Computed values

PBE+D3(BJ) predicts that WMoTe4 in P2_1/m, #11 has a shortest distance from Mo to its first shell of neighbours of 2.702 Å and a longest distance from Mo to its first shell of neighbours of 2.872 Å. optB86b-vdW predicts that Ti2CrN3 in Immm (+1.6% biaxial strain in the (001) plane) has a density of states within about 0.2 eV of the Fermi level of 0.399 states/eV per atom, a spin polarisation near the Fermi level of -18.81 % and a largest spin moment on one atom of 2.093 μB. revTPSS gives TiTaMoAl9 in Fmm2, #42 a volume of 15.3 Å³/atom. GGA-PBE predicts that W5Mo2 in I4/mmm, #139 (-1.2% (001) biaxial strain) has a volume of 15.8 Å³/atom. r²SCAN+rVV10 gives WMoS3Te in P3m1, #156 a calculated smallest direct gap of 0.894 eV. GGA-PBEsol gives LaLuAl2O6 in I-42m, #121 (-2.4% (100) biaxial strain) a lattice constant c of 7.336 Å, a density of 7.697 g/cm³, a mean distance to the nearest neighbour of 1.954 Å, a shortest distance from O to its first shell of neighbours of 1.832 Å, a longest distance from O to its first shell of neighbours of 1.904 Å and a strain normal to the (100) plane of 1.725 %. RPBE gives ZrO2 (zirconia) in P4_2/nmc, #137 ([001] axis strained uniaxially by -2.4%) a volume of 11.7 Å³/atom. As measured, unstrained ZrO2 (P42/nmc) has a volume of 11.13 Å³/atom (diffraction). PBE+U gives CaGeV2O8 in C2/c, #15 a volume of 13.7 Å³/atom.